Computed values

Q: What does rev-vdW-DF2 give for WHf3Se8 (Pmm2)?
A: The volume is 24 Å³/atom.

Task: estimate the SevenNet-l3i5 (machine-learned potential) result for AgCo (P-6m2).
Answer: volume 15 Å³/atom

Task: estimate the DFT (PBEsol) result for frankdicksonite (BaF<sub>2</sub>).
Answer: volume 19 Å³/atom
When it is measured, the volume is 19.86 Å³/atom (diffraction).

Task: estimate the DFT (PBEsol) result for HfAg<sub>2</sub>BaO<sub>4</sub> (C2/m).
Answer: volume 18 Å³/atom

Task: estimate the rVV10 result for Ga<sub>2</sub>InN<sub>3</sub> (Fmm2).
Answer: volume 15 Å³/atom

Q: What does DFT (r2SCAN) give for face-centered cubic Pt?
A: The volume is 15 Å³/atom.
When it is measured, the volume is 15.08 Å³/atom (diffraction).

Task: estimate the MACE-MPA-0 (machine-learned potential) result for NbTiP<sub>2</sub> (Imm2).
Answer: volume 15 Å³/atom

Q: What does DFT (PBE) give for GeSnSiN<sub>4</sub> (Cm)?
A: The volume is 11 Å³/atom.

Task: estimate the MACE-MPA-0 (machine-learned potential) result for NbTaP<sub>2</sub>O<sub>10</sub> (P4mm).
Answer: volume 13 Å³/atom

Q: What does PBE+D3(BJ) give for SnSSe (P3m1)?
A: The volume is 24 Å³/atom.

Task: estimate the r2SCAN+D3(BJ) result for In6SbAs2P3 (P31m).
Answer: volume 28 Å³/atom

Task: estimate the DFT (PBE) result for NbC (F-43m).
Answer: volume 14 Å³/atom
In experiments on NbC (Fm-3m), the volume is 11.16 Å³/atom (diffraction).

Task: estimate the DFT (PBEsol) result for Zn<sub>2</sub>CdO<sub>3</sub> (P31m).
Answer: volume 13 Å³/atom

Q: What does DFT (r2SCAN) give for InAl<sub>2</sub>Sc<sub>3</sub>Y<sub>2</sub>N<sub>8</sub> (Pmm2)?
A: The volume is 12 Å³/atom.

Task: estimate the PET-OMat-S (machine-learned potential) result for PdS (P4<sub>2</sub>/mmc).
Answer: volume 19 Å³/atom
Measurements on PdS (P42/m) find a volume of 17.08 Å³/atom (diffraction).

Task: estimate the r2SCAN+D3(BJ) result for PtSeTe (P-3m1).
Answer: volume 22 Å³/atom

Q: What does DFT (r2SCAN) give for AlVMnB<sub>2</sub> (C2/m)?
A: The volume is 9 Å³/atom.

Q: What does DFT (PBEsol) give for ZrHfGe<sub>2</sub>Si<sub>2</sub> (F222)?
A: The volume is 17 Å³/atom.

Q: What does DFT (PBEsol) give for TaNbN2 (P-6m2)?
A: The volume is 10 Å³/atom.

Q: What does MACE-MPA-0 (machine-learned potential) give for Ni2AsSb (P-6m2)?
A: The volume is 16 Å³/atom.

Task: estimate the Stillinger-Weber (force field) result for ZnCd<sub>2</sub>Te<sub>3</sub> (C2).
Answer: volume 32 Å³/atom

Q: What does DFT (PBEsol) give for TiSiC<sub>2</sub> (P6<sub>3</sub>mc)?
A: The volume is 12 Å³/atom.

Task: estimate the PET-OMAD-S (machine-learned potential) result for Hf4ZrNbC2N4 (Amm2).
Answer: volume 12 Å³/atom

Q: What does MACE-MPA-0 (machine-learned potential) give for Mg<sub>2</sub>CdO<sub>3</sub> (Cm)?
A: The volume is 14 Å³/atom.